According to HSE, KCO2N5 (P2_1/c, No. 14) has a computed lowest direct bandgap of 4.24 eV and a computed band-gap energy (incl. SOC) of 4.21 eV.

At the r²SCAN level, NaBC4O8 (Cmcm, No. 63) shows a computed lowest direct bandgap of 4.09 eV.

At the HSE level, CsLiCu2I4 (I222, No. 23) shows a computed lowest direct bandgap of 4.26 eV, a computed band-gap energy (incl. SOC) of 3.80 eV and a computed lowest direct energy gap with spin–orbit effects of 4.16 eV.

At the HSE level, LiMnHfS4 (Imma, No. 74) shows a computed lowest direct bandgap of 1.24 eV and a computed band-gap energy (incl. SOC) of 1.09 eV.

According to r²SCAN, Ca2InGaO5 (Cmc2_1, No. 36) has a computed lowest direct bandgap of 3.24 eV.

According to HSE, Cs2RuF6 (I4/mmm) has a computed lowest direct bandgap of 2.57 eV.

At the HSE level, K6Br3Cl2F (C2/m, No. 12) shows a computed lowest direct bandgap of 5.68 eV, a computed band-gap energy (incl. SOC) of 5.52 eV and a computed lowest direct energy gap with spin–orbit effects of 5.52 eV.

According to HSE, KHgPdF6 (C2) has a computed lowest direct bandgap of 3.07 eV.

At the HSE level, TbBr3 (P6_3/mmc, No. 194) (remark: 4f levels left out) shows a computed lowest direct bandgap of 3.64 eV.

According to r2SCAN+rVV10, C8H24Cl2CuN4O8 (P-1, No. 2) has a computed lowest direct bandgap of 2.56 eV.

According to HSE, Rb5Ce2F12 (C2/m, No. 12) has a computed lowest direct bandgap of 0.24 eV.

According to r²SCAN, Dy3O4Br (Cmcm) (remark: 4f levels left out) has a computed lowest direct bandgap of 4.86 eV.

According to r2SCAN+rVV10, PbIn2I8 (C2/m, No. 12) has a computed lowest direct bandgap of 2.16 eV and a computed band-gap energy (incl. SOC) of 1.91 eV.

According to HSE, Na2CeGeSe4 (P2/m, No. 10) has a computed lowest direct bandgap of 1.04 eV, a computed band-gap energy (incl. SOC) of 0.91 eV and a computed lowest direct energy gap with spin–orbit effects of 0.93 eV.

At the HSE level, Sm3AgSiS7 (P63) (remark: 4f levels left out) shows a computed lowest direct bandgap of 2.84 eV.

At the HSE level, C13H13OP (Pc, No. 7) shows a computed lowest direct bandgap of 4.67 eV and a computed band-gap energy (incl. SOC) of 4.64 eV.

At the HSE level, CaGeN2 (I-42d, No. 122) shows a computed lowest direct bandgap of 4.03 eV and a computed band-gap energy (incl. SOC) of 4.03 eV.

At the HSE level, K3Nb2AsSe11 (Cc, No. 9) shows a computed lowest direct bandgap of 2.01 eV and a computed band-gap energy (incl. SOC) of 1.92 eV.

At the HSE level, Pb2InI5 (I4/mcm, No. 140) shows a computed lowest direct bandgap of 2.44 eV, a computed band-gap energy (incl. SOC) of 1.96 eV and a computed lowest direct energy gap with spin–orbit effects of 2.03 eV.

According to HSE, Cr2Ti3Sn(PO4)6 (P1, No. 1) has a computed lowest direct bandgap of 1.59 eV and a computed band-gap energy (incl. SOC) of 1.56 eV.

According to HSE, NaCu2NbS4 (Ama2, No. 40) has a computed lowest direct bandgap of 2.72 eV and a computed band-gap energy (incl. SOC) of 2.68 eV.

According to HSE, TiMnRhSi (F-43m, No. 216) has a computed lowest direct bandgap of 1.78 eV and a computed band-gap energy (incl. SOC) of 1.35 eV.

At the HSE level, In2SnO5 (Cmcm, No. 63) shows a computed lowest direct bandgap of 3.04 eV, a computed band-gap energy (incl. SOC) of 2.92 eV and a computed lowest direct energy gap with spin–orbit effects of 3.04 eV.

At the HSE level, Tl2CePuS4 (P2/m, No. 10) shows a computed lowest direct bandgap of 2.63 eV.

According to HSE, Cs5CaNi4F15 (P6_3/mmc, No. 194) has a computed lowest direct bandgap of 6.33 eV.

According to HSE, C9H14Cl6N2O4 (P21) has a computed lowest direct bandgap of 5.66 eV and a computed band-gap energy (incl. SOC) of 5.65 eV.

At the HSE level, MnPS3 (C2/m, No. 12) shows a computed lowest direct bandgap of 3.00 eV. Experimentally, it has a band gap of 3.0 eV.

According to r2SCAN+rVV10, C18H10Cl8CuF4N2S2 (P-1, No. 2) has a computed lowest direct bandgap of 2.05 eV.

At the HSE level, CsUWO6 (Imma, No. 74) shows a computed lowest direct bandgap of 2.49 eV.

According to HSE, Zr2FePtBi2 (I-42d, No. 122) has a computed lowest direct bandgap of 1.45 eV, a computed band-gap energy (incl. SOC) of 1.36 eV and a computed lowest direct energy gap with spin–orbit effects of 1.38 eV.

At the HSE level, RbLiGa2H8 (R-3) shows a computed lowest direct bandgap of 6.45 eV and a computed band-gap energy (incl. SOC) of 6.19 eV.

According to HSE, LiEuSb (Pnma) has a computed lowest direct bandgap of 0.28 eV.